ScInSiGeO7 (space group No. 5), C2-type order, 0% pairs of dissimilar atoms by r²SCAN → total energy with respect to the P1-ordered phase 0.177 meV per atom
Re2WMoO12 (space group P4mm), -0.8% biaxial strain in the (001) plane by GGA-PBEsol → cell parameter a 5.273 Å, c lattice constant 7.622 Å, D_calc 6.614 g/cm^3, ⟨dNN⟩ 1.821 Å, shortest W–neighbor distance in the first coordination shell 1.807 Å, longest W–neighbour distance in the first coordination sphere 2.033 Å
PbVNAs (space group No. 156) by r²SCAN → theoretical electronic band gap 0.00 eV
nickel (space group No. 229) by EAM (force field) → mean atomic volume 11.0 A^3/atom; vs observed: Ni (Fm-3m): volume = 10.94 Å³/atom (293 K, diffraction)
ordered In0.5Ga0.5N (space group No. 216) by GGA-PBE → total energy with respect to the R3m-ordered phase 0.113 meV per atom
Os2B3C (space group No. 31) by GGA-PBE → mean atomic volume 9.1 A^3/atom
NaAg4Sb2 (space group No. 166) by SCAN (remark: doubtful: it includes the strain energy of another functional's geometry) → ΔEf -0.12 eV atom⁻¹
beta-zinc metaphosphate, under biaxial strain of +1% in the (001) plane by GGA-PBEsol → mean atomic volume 13.6 A^3/atom; vs observed: unstrained ZnP2O6 (Cc): volume = 13.17 Å³/atom (293 K, diffraction)
Ti3Ta2Nb3C4 (space group P3m1), +3.6% biaxial strain in the (0001) plane by AM05 → mean atomic volume 14.1 A^3/atom
Mn2PBr (space group No. 8), +1% axial strain in the [100] direction by GGA-PBE → cell parameter a 6.862 Å, unit-cell parameter b 3.614 Å, c lattice constant 6.475 Å, D_calc 4.581 g/cm^3, ⟨dNN⟩ 2.404 Å, shortest P–neighbor distance in the first coordination shell 2.336 Å
MgHfTa2O8 (space group No. 5), +0.5% axial strain in the [001] direction by SevenNet-l3i5 (machine-learned potential) → mean atomic volume 11.3 A^3/atom
PtCd2Zn (space group No. 123), +2% strain along [001], no Poisson relaxation by optB88-vdW → DOS near EF (about ±0.2 eV) 0.376 states/eV per atom, average Fermi velocity 9.351 10⁵ m/s, uniaxial stress σ (positive in tension) 2.724 GPa
BiSb3SeTe5 (space group No. 44) by PET-OMAD-S (machine-learned potential) (remark: without LO-TO splitting) → maximum zone-center phonon frequency (no LO-TO splitting) 147 cm⁻¹
Ag2PdH4 (space group No. 139), in the K2PdH4 lattice by r²SCAN → ⟨dNN⟩ 1.998 Å, average nearest-neighbor distance at the 8-coordinate Ag site 2.831 Å
BeCe2As2Te (space group No. 187) by CHGNet 0.3.0 (machine-learned potential) (remark: doubtful: it relaxed to a cell whose proportions differ from the given one's by over 8%) → mean atomic volume 30.7 A^3/atom
alpha-silicon nitride, -2.4% axial strain in the [11-20] direction by GGA-PBE → energy relative to the unstrained structure 6.625 meV per atom, uniaxial stress σ (positive in tension) -8.108 GPa
Al4Ga3N5As2 (space group No. 160) by r²SCAN → DOS near EF (about ±0.4 eV) 0.147 states/eV per atom
KMgSb (space group P4/nmm) by r²SCAN+D4 → mean atomic volume 31.6 A^3/atom; vs observed: volume = 31.65 Å³/atom (diffraction)
In2TeSe (space group R3m) by rSCAN (remark: doubtful: it includes the strain energy of another functional's geometry) → ΔEf -0.55 eV atom⁻¹
Hf4AuMgAl6 (space group No. 12) by GGA-PBE → mean atomic volume 17.8 A^3/atom
AgCuZn2 (space group No. 123) by GGA-PBE → cell parameter a 3.015 Å, c lattice constant 6.427 Å, D_calc 8.588 g/cm^3, ⟨dNN⟩ 2.621 Å, shortest Zn–neighbor distance in the first coordination shell 2.569 Å, longest Zn–neighbour distance in the first coordination sphere 3.015 Å
TaMo3N4 (space group No. 164), in the VMo3N4 lattice by LAK → theoretical electronic band gap 0.00 eV
In2NSb (space group No. 115) by vdW-DF-cx → average Fermi velocity 5.069 10⁵ m/s
Rb4HgNi3F12 (space group No. 166) by PBE+U → ΔEf -2.54 eV atom⁻¹
rhombohedral BTO (space group No. 160), under biaxial strain of -0.8% in the (10-10) plane by CHGNet 0.3.0+D3(BJ) (machine-learned potential) (remark: without LO-TO splitting) → maximum zone-center phonon frequency (no LO-TO splitting) 513 cm⁻¹; vs observed: unstrained BaTiO3 (R3m): highest zone-centre phonon = 522 cm⁻¹ (single crystal, Raman scattering)
vacancy-ordered double perovskite Cs2MoCl6 (space group Fm-3m) by r²SCAN → magnetic moment 0.22 μB/atom
zinc-blende cuprous chloride (space group No. 216), sphalerite-type input structure by RPBE → shear modulus (VRH average) 10.60 GPa, Young's modulus E in the Hill approximation 29.11 GPa, energy relative to wurtzite -1.35 meV per atom, ν (Hill average) 0.373, longitudinal sound speed in the polycrystalline material 3.694 km/s; vs observed: shear modulus = 8.9 GPa, Young's modulus = 24.8 GPa, Poisson's ratio = 0.396 (zincblende, Hill average from single-crystal stiffnesses, ultrasonic pulse), longitudinal speed of sound = 3.512 km/s (zincblende, Hill average from single-crystal stiffnesses, ultrasonic pulse)
Ag5PS4I2 (space group No. 38), under biaxial strain of -1% in the (001) plane by r²SCAN+D3(BJ) → mean atomic volume 23.5 A^3/atom
PbO, sheet, +3% uniaxial strain in its plane, at right angles to a shortest lattice vector, other dimensions held by rSCAN → E_vac − E_VBM 4.73 eV
Hg3Sb2 (space group Pn-3m) by r²SCAN → mean atomic volume 31.8 A^3/atom
V3CrO8 (space group No. 65) by MACE-MPA-0 (machine-learned potential) → K0 201 GPa
CaMnFeP2 (space group No. 119), under biaxial strain of +2% in the (001) plane by GGA-PBEsol → cell parameter a 3.899 Å, c lattice constant 9.490 Å, D_calc 4.898 g/cm^3, ⟨dNN⟩ 2.379 Å, shortest P–neighbor distance in the first coordination shell 2.207 Å, longest P–neighbour distance in the first coordination sphere 2.207 Å